DFT results

Formula, Symmetry, Functional, Remark, Mean atomic volume [Å3/atom], observed
CsDyCdSe3, Cmcm, MS2, -, 31.5, "volume 31.00 Å³/atom (153 K, diffraction)"
CdP4, P21/c, RPBE, -, 21.9, volume 20.67 Å³/atom (diffraction)
chlorargyrite (silver monochloride), -, r²SCAN, -, 21.3, volume 21.33 Å³/atom (diffraction)
monoclinic lanthanum(III) phosphate, -, HSEsol, -, 12.5, volume 12.74 Å³/atom (diffraction)
V5Ge3, I4/mcm, vdW-DF3-opt2, -, 13.6, V5Ge3 (P63/mcm): volume 14.23 Å³/atom (diffraction)
β-Ge3N4, P63/m, r2SCANh, -, 12.2, -
LiBO2, P21/c, RPBE, -, 10.4, volume 9.26 Å³/atom (diffraction)
platinum(IV) selenide, P-3m1, OFR2, -, 21.0, volume 20.18 Å³/atom (diffraction)
tetragonal pentatantalum trisilicide, -, optB88-vdW, -, 16.0, volume 15.44 Å³/atom (diffraction)
tantalum(V) chloride, C2/m, PBE+D3, -, 27.0, "volume 26.38 Å³/atom (193 K, diffraction)"
UB2, P6/mmm, "PET-OMATPES (a learned potential that was trained on r2SCAN), at its own relaxed structure and not DFT's", -, 11.1, volume 11.28 Å³/atom (diffraction)
rubidium chlorate, R3m, RPBE, it relaxed far from the starting structure, 23.5, volume 17.51 Å³/atom (diffraction)